MgTa3O8 in Immm by DFT (r2SCAN) => volume 11.5 Å³/atom
Ba5PrCoHf5O18 in R3 by r2SCAN+rVV10 => volume 14.3 Å³/atom
Y2PtO5 in C2/m by DFT (PBEsol) => volume 13.4 Å³/atom
Pd5Au7 in C2/m by DFT (r2SCAN) => volume 16.4 Å³/atom
beryllium iodide (BeI2) in Pna2_1 by DFT (r2SCAN) => volume 66.8 Å³/atom; vs experiment: BeI2 (Ibam): volume 34.29 Å³/atom (diffraction)
ZrSnO4 in P-42_1m by hybrid DFT (HSE06) => volume 12.4 Å³/atom
Ba2NbSbO6 in R3 by DFT (r2SCAN) => volume 16.4 Å³/atom
bismuth oxyfluoride (BiOF) in Pnma by DFT (r2SCAN) => volume 16.2 Å³/atom; vs experiment: BiOF (P4/nmm): volume 14.66 Å³/atom (diffraction)